the Sc-Pd-Al compound Sc5Pd6Al in Immm, #71 was studied in DFT-r2SCAN, where its Im ε_inter at ħω = 0.5 eV equals 103, its Im ε_inter at ħω = 0.75 eV equals 35, its Im ε_inter at ħω = 1 eV equals 18, its Im ε_inter at ħω = 1.25 eV equals 9.9, its Im ε_inter at ħω = 1.5 eV equals 6.8 and its Im ε_inter at ħω = 2 eV equals 5.5.
Ba2Mg(BO3)2 in R-3m was studied in DFT-r2SCAN, where its mean atomic volume equals 12.4 A^3/atom. In experiments on Ba2Mg(BO3)2 (R-3m), the volume is 12.38 Å³/atom (diffraction).
rubidium protactinium neptunium sulfide (Rb4PaNp3S8) in R-3m, #166 was studied in r2SCAN+rVV10, where its Pa-6d N(EF) per eV per Pa atom equals 0.41, its Pa-5f N(EF) per eV per Pa atom equals 1.79, its Np-6d N(EF) per eV per Np atom equals 0.43, its Np-5f N(EF) per eV per Np atom equals 0.14 and its S-3p N(EF) per eV per S atom equals 0.035.
Co(BrO4)2·6H2O in P-3m1, #164 was studied in r2SCAN+rVV10, where its elastic stiffness C11 equals 66.2 GPa, its elastic stiffness C12 equals 29.1 GPa, its elastic stiffness C13 equals 13.5 GPa, its elastic stiffness C33 equals 17.4 GPa, its elastic stiffness C44 equals 12.7 GPa and its elastic stiffness C14 equals -3.4 GPa.